Calculated properties

## CsRbNa2ZrTiO6 (Amm2)
HSE06 results
theoretical energy band gap: 5.30 eV

## CdGaAsSe (R3m, #160)
LMBJ results
average electron effective mass: 0.09 m_0

## Y$_{4}$S$_{3}$O$_{4}$ (Amm2, #38)
HSE06 results
theoretical energy band gap: 3.08 eV

## ordered Sn$_{0.25}$Si$_{0.625}$Ge$_{0.125}$ (Pm, #6)
LDA results
remark: doubtful: it includes the strain energy of another functional's geometry
energy of mixing ΔE$_{mix}$ (reference states: SnGe$_{3}$ and SnSi$_{3}$, both in space group R3m): 10.24 meV/atom

## Mg$_{2}$RhAu$_{4}$ intermetallic (I4/mmm, #139)
vdW-DF2 results
E$_{f}$: -0.39 eV/atom

## MnP-type nickel monosilicide, +1.5% biaxial strain in the (001) plane
r²SCAN results
atomic volume: 12.1 A^3/atom
measured: unstrained NiSi (Pnma): volume 12.09 Å³/atom (diffraction)

## zinc blende beryllium monoxide
HSE06 results
remark: without LO-TO splitting
top zone-centre optical mode: 730 1/cm
measured: BeO (bromellite, P63mc): highest zone-centre phonon 1097 cm⁻¹ (Raman)

## Zr2TaIr (P42/mmc)
LDA results
E$_{f}$: -0.47 eV/atom